With RPBE, we obtain for InSc5N6 (space group C2/m, #12) (remark: doubtful: it includes the strain energy of another functional's geometry) a formation energy of -1.3 eV per atom.

Calculations on hexagonal InGaO3 (space group P63/mmc) (+1.5% uniaxial strain along [0001]) with MACE-MPA-0+D3(BJ) (machine-learned potential) yield an energy relative to the unstrained cell of 1.551 meV/atom and a uniaxial stress, positive in tension of 2.817 GPa.

Calculations on Sn2Hg3Ag3 (space group Pmm2, #25) with DFT (PBEsol) yield a density of states within about 0.2 eV of the Fermi level of 0.326 states/eV per atom.

With GW (G0W0@PBE), we obtain for Al2GaInP4 (space group Pmm2, #25) a computed band gap of 2.1 eV.

Calculations on In5GaSbAs5 (space group Cm) with DFT (r2SCAN) (remark: doubtful: it includes the strain energy of another functional's geometry) yield a formation energy of -0.3 eV per atom.

Calculations on GeMoCSn (space group R3m, #160) with rev-vdW-DF2 yield a density of 6.838 g/cm³, a mean distance to the nearest neighbour of 2.237 Å, a lattice constant a of 3.128 Å, a lattice constant c of 25.73 Å and a mean distance from the Mo site to its 3 nearest neighbours of 2.023 Å.

With PET-OMAD-S (machine-learned potential), we obtain for Ga4In3Sb2As5 (space group R3m, #160) a shear modulus (Hill average) of 26.05 GPa, a Young's modulus (Hill average) of 66.91 GPa, an elastic constant C11 of 87.80 GPa, an elastic constant C12 of 32.09 GPa, an elastic constant C13 of 30.32 GPa and an elastic constant C33 of 105.4 GPa.

With DFT-LDA, we obtain for WTa3Si8 (space group Immm, #71) (remark: doubtful: it includes the strain energy of another functional's geometry) a formation energy of -0.5 eV per atom.

With PW91, we obtain for MnLiPO4 (space group Fdd2, #43) (remark: not the ground state) a computed band gap of 2.2 eV.

With revTPSS, we obtain for CoTi (space group Pm-3m, #221) (remark: doubtful: it includes the strain energy of another functional's geometry) a formation energy of -0.4 eV per atom. As measured, it has a formation enthalpy of -82.6 kJ/mol (298 K, direct synthesis calorimetry).

Calculations on Ca2SrF6 (space group I4/mmm, #139) (+1.5% uniaxial strain along [100]) with PET-OMAD-S (machine-learned potential) yield an energy relative to the unstrained cell of 0.946 meV/atom and a uniaxial stress, positive in tension of 1.400 GPa.

With DFT (r2SCAN), we obtain for σ-AlTa2 a computed band gap of 0.0 eV. When it is measured, the band gap is 0 eV (metallic, no gap).

With DFT (PBEsol), we obtain for InGa4PSb4 (space group R3m) (+3% biaxial strain in the (10-10) plane) a volume of 29 Å³ per atom.

With DFT (PBE), we obtain for TiNbBa2O6 (space group P4/mmm, #123) a density of states within about 0.2 eV of the Fermi level of 0.219 states/eV per atom.

Calculations on Cs6OCl4 (space group R-3c, #167) with SevenNet-0 (machine-learned potential) yield a formation energy of -1.8 eV per atom.

With DFT (PBEsol), we obtain for zinc-blende AlP (space group F-43m) a mean electronic relative permittivity of 8.304, a long-wavelength refractive index (mean over directions) of 2.882 and a birefringence (extraordinary less ordinary index) of 0.000. Experimentally, it has an electronic permittivity of 7.54 and a refractive index of 3.03 (near band-gap wavelength).

With optB88-vdW, we obtain for delta-HfN a bulk modulus of 277 GPa. As measured, HfN (Fm-3m) has a bulk modulus of 260 GPa.

With DFT (PBE), we obtain for CoRu5NbTa (space group Immm, #71) (-1.5% uniaxial strain along [100]) a computed band gap of 0.0 eV.

With DFT (PBEsol), we obtain for an atomically thin sheet of CdI2 an ionization potential of 6.3 eV.

With HSE06@PBE, we obtain for Ge4SSe2Te (space group Pm, #6) (-0.5% uniaxial strain along [010]) (remark: doubtful: the k-points may have missed a band edge, or a crossing of bands) a computed smallest direct gap of 0.972 eV.

Calculations on MoSSe (space group Cm, #8) (+1% biaxial strain in the (100) plane) with PBE+D3(BJ) yield a lattice constant a of 25.41 Å, a lattice constant b of 3.244 Å, a lattice constant c of 5.614 Å, a density of 6.090 g/cm³, a mean distance to the nearest neighbour of 2.447 Å and a shortest distance from S to its first shell of neighbours of 2.398 Å.

With rev-vdW-DF2, we obtain for B6N5P (space group R32, #155) (at 4 GPa) a mean electron effective mass of 0.68 electron masses.

Calculations on SbO2F (space group P4/mmm) with DFT (r2SCAN) yield a density of 4.905 g/cm³, a mean distance to the nearest neighbour of 1.930 Å, a lattice constant a of 3.786 Å, a lattice constant c of 4.079 Å and a mean distance from the Sb site to its 6 nearest neighbours of 1.942 Å.

Calculations on HfBaN2 (space group R3m, #160) (+2.4% biaxial strain in the (0001) plane, other dimensions held) with DFT (PBEsol) yield a lowest optical phonon at the zone centre (negative if imaginary) of 74.37 cm⁻¹ and a mean electronic relative permittivity of 6.949.

With DFT (PBEsol), we obtain for a sheet of BiSbS3 a mean in-plane Young's modulus of the sheet of 71.89 N/m.

Calculations on Mo2Nb2S5Se3 (space group P3m1, #156) (+2.4% biaxial strain in the (0001) plane, other dimensions held) with GFN1-xTB (tight binding) yield a density of states within about 0.4 eV of the Fermi level of 0.558 states/eV per atom.

With PET-OMAD-S+D3(BJ) (machine-learned potential), we obtain for ZnCd2MgS4 (space group I-4, #82) a bulk modulus of 67 GPa.

With DFT (PBEsol), we obtain for Si4GeC2Sn (space group Pm, #6) (+4.5% biaxial strain in the (100) plane) a lattice constant a of 5.877 Å, a lattice constant b of 3.465 Å, a lattice constant c of 6.701 Å, a density of 3.989 g/cm³, a mean distance to the nearest neighbour of 2.002 Å and a shortest distance from Sn to its first shell of neighbours of 2.230 Å.

With DFT-LDA, we obtain for InLiO2 (space group P4/nmm, #129) (remark: doubtful) a hole mass (harmonic mean over directions) of 2.616 m_e.

Calculations on Fe3Li2TeO8 (space group P6_3mc, #186) (+2.25% biaxial strain in the (0001) plane, other dimensions held) with DFT (PBE) yield a mean distance to the nearest neighbour of 1.989 Å, a shortest distance from Fe to its first shell of neighbours of 1.983 Å and a longest distance from Fe to its first shell of neighbours of 2.173 Å.

Calculations on BiTi3 (space group P6_3/mmc, #194) (+1% biaxial strain in the (0001) plane) with DFT (PBE) yield a strain normal to the (0001) plane of -0.831 %.

Calculations on C15 Bi2K with DFT (r2SCAN) (remark: doubtful) yield a density of states within about 0.2 eV of the Fermi level of 0.627 states/eV per atom.